Computed values

Al$_3$Pd$_2$Sm (space group P6/mmm) by HSEsol => unit-cell parameter a 5.387 angstrom, unit cell dimension c 4.161 angstrom; vs experiment: a = 5.397, c = 4.199 Å (single crystal, 20 K, single-crystal neutron diffraction)
KTA (potassium titanyl arsenate) by BLYP => unit-cell parameter a 13.461 angstrom, lattice constant b 6.730 angstrom, unit cell dimension c 11.026 angstrom; vs experiment: a = 13.138, b = 6.582, c = 10.787 Å (diffraction, on the paper's own axes)
CsYTe3O8 (space group R-3) by r2SCAN+D3 => unit-cell parameter a 7.298 angstrom, unit cell dimension c 28.919 angstrom; vs experiment: a = 7.377, c = 28.933 Å (298 K, diffraction)
barium orthovanadate (space group R$\bar{3}$m) by PBE+U => unit-cell parameter a 5.862 angstrom, unit cell dimension c 21.393 angstrom; vs experiment: a = 5.773, c = 21.339 Å (diffraction)
θ-copper dialuminide (space group I4/mcm) by PBE+D3 => unit-cell parameter a 5.966 angstrom, unit cell dimension c 4.809 angstrom; vs experiment: a = 6.06, c = 4.87 Å (θ)
diamond-cubic Ge (space group Fd-3m) by r2SCAN-L => unit-cell parameter a 5.710 angstrom; vs experiment: a = 5.658 Å (diamond, table headed low temperature)
InCsTe$_2$ (space group C2/c) by revPBE+D3 (remark: it relaxed far from the starting structure) => unit-cell parameter a 12.382 angstrom, lattice constant b 12.382 angstrom, unit cell dimension c 17.687 angstrom, unit cell parameter beta 95.28 °
Rh$_3$Th$_7$ (space group P6$_3$mc) by LAK => unit-cell parameter a 10.166 angstrom, unit cell dimension c 6.482 angstrom; vs experiment: a = 10.031, c = 6.287 Å (D102)
lanthanum oxysulfate (space group C2/c) by B3LYP => unit-cell parameter a 14.537 angstrom, lattice constant b 4.335 angstrom, unit cell dimension c 8.482 angstrom, unit cell parameter beta 107.16 °; vs experiment: a = 14.362, b = 4.288, c = 8.391 Å (single crystal, single-crystal diffraction, on the paper's own axes)
hcp Zn (space group P63/mmc) by rev-vdW-DF2 => unit-cell parameter a 2.597 angstrom, unit cell dimension c 5.186 angstrom; vs experiment: a = 2.66, c = 4.95 Å (hcp)
cotunnite-type SrH2 (space group Pnma) by OFR2 => unit-cell parameter a 6.288 angstrom, lattice constant b 3.813 angstrom, unit cell dimension c 7.232 angstrom; vs experiment: a = 6.382, b = 3.874, c = 7.322 Å (powder X-ray diffraction, on the paper's own axes)
Sr2CaWO6 (space group P21/c) by MS2 => unit-cell parameter a 5.752 angstrom, lattice constant b 5.879 angstrom, unit cell dimension c 10.015 angstrom, unit cell parameter beta 125.22 °; vs experiment: a = 5.77, b = 5.854 Å (powder X-ray diffraction, on the paper's own axes)
AuNb$_3$ (space group Pm$\bar{3}$n) by AM05 => unit-cell parameter a 5.169 angstrom; vs experiment: a = 5.203 Å (W3O type (cP8), polycrystal, X-ray diffraction)
B1 silver chloride by r2SCAN+D4 => unit-cell parameter a 5.515 angstrom; vs experiment: a = 5.55 Å (298 K)
alpha-ThSi2-type lanthanum disilicide by vdW-DF2 => unit-cell parameter a 4.531 angstrom, unit cell dimension c 13.876 angstrom; vs experiment: a = 4.31 Å
YAG (Y3Al5O12) (space group Ia-3d) by B3LYP => unit-cell parameter a 12.081 angstrom; vs experiment: a = 12.009 Å